First-principles data

crystal	space group	case	method	remark	result	experiment
ZrSn2PtSe8	C2	-	rVV10	-	formation energy -0.5 eV/atom	-
Bi3InSe6	Cmc2_1	(100) slab, 11.5 Å thick film	PET-OMat-S+D3(BJ) (machine-learned potential)	-	surface energy 0.5 J/m2	-
Ir3Rh2Cu2	Imm2	-	DFT-r2SCAN	-	density 16.11 g/cm³; mean distance to the nearest neighbour 2.632 Å; lattice constant a 2.693 Å; lattice constant b 3.761 Å; lattice constant c 18.52 Å; mean distance from Rh to its 12 nearest neighbours 2.669 Å	-
CdZnO2	Pna21	(100) surface, 11.8 Å film	MACE-MPA-0 (machine-learned potential)	-	surface energy 0.7 J/m2	-
Na3Sr2CaSb2Bi	Amm2	(010) slab, 7.0 Å thick film	DFT-PBEsol	-	ionization energy 2.9 eV	-
RuCrO4	Cmmm	-	DFT-r2SCAN	doubtful	density of states within about 0.2 eV of the Fermi level 0.564 states/eV per atom; spin polarisation near the Fermi level -22.29 %	-
Nb2W3MoC6	Pmm2	-	PET-OMat-S (machine-learned potential)	-	formation energy -0.2 eV/atom	-
LaAuZn2Si	Imm2	(010) slab, 12.7 Å thick film	WC	-	work function 3.4 eV	-
V2CuAl	P4/mmm	neutral aluminum on the copper site, cell size N_atoms = 32	DFT-HSE06	-	density of states within about 0.4 eV of the Fermi level 0.541 states/eV per atom	-
V2AgO6	P-1	(100) slab, 6.9 Å thick film	DFT-r2SCAN	doubtful	ionization energy 6.9 eV	-
Y3Ag3Si2Ge	P31m	As substituting for Si, 1 in 6	rSCAN	doubtful: it includes the strain energy of another functional's geometry	substitution energy -0.9 eV	-
TiNbPdZn	P4mm	-	PET-OMAD-S (machine-learned potential)	-	volume 15 Å³/atom	-
La3Rh2Pt7	C2/m	-	DFT-r2SCAN	-	density of states within about 0.4 eV of the Fermi level 0.696 states/eV per atom	-
InGa2As3	C222_1	(110) slab, 5.5 Å thick film	PET-OMAD-S (machine-learned potential)	-	surface energy 0.7 J/m2	-
LaFeSi2	Cmcm	(100) surface, 6.2 Å film	DFT-PBEsol	-	work function 3.6 eV	-
Na4TlI5	Immm	-	DFT-PBEsol	doubtful	mean electron effective mass 0.36 m_e	-
HfGe2SiO8	Pm	neutral vacant germanium site (site 1 of 2), cell size N_atoms = 48	DD-r2SCANH	-	calculated widest gap near the Fermi level 1.854 eV; calculated gap between filled and empty levels 0.514 eV; net spin moment of the cell 4 μB; largest spin moment on one atom 0.761 μB	-
Zn5S2SeTe2	I-4m2	-	r2SCAN+rVV10	-	volume 23 Å³/atom	-
IrRhAl4	C2/m	-	PBEsol+DMFT	-	largest lasting moment of a d shell in the paramagnet 0.021 μB; largest instantaneous moment of a d shell 1.137 μB; mass enhancement of the quasiparticles 1.020	-
hexagonal close-packed Sn	-	(0001) slab, 10.7 Å thick film	DFT-PBEsol	-	work function 4.2 eV	Sn (I41/amd): work function = 4.42 eV
MgZn5Se2Te4	P3m1	neutral vacant selenium site (site 2 of 2), 36-atom host supercell, chemical potentials taken from the elemental phases	DFT-HSE06	doubtful: it includes the strain energy of another functional's geometry	formation energy 3.5 eV	-
AgCu2GaS4	I-42m	silicon dopant on a gallium site, 1 out of 4	SOGGA11	-	density of states within about 0.4 eV of the Fermi level 0.621 states/eV per atom	-
Al6C3N2	R-3m	Se substituting for C (6-fold site), 1 in 12	mBEEF	doubtful: it includes the strain energy of another functional's geometry	substitution energy 2.9 eV	-
InGaAl2N4	Amm2	neutral vacant indium site, cell size N_atoms = 32	DFT-PBEsol	-	net spin moment of the cell 3 μB; largest spin moment on one atom 0.549 μB	-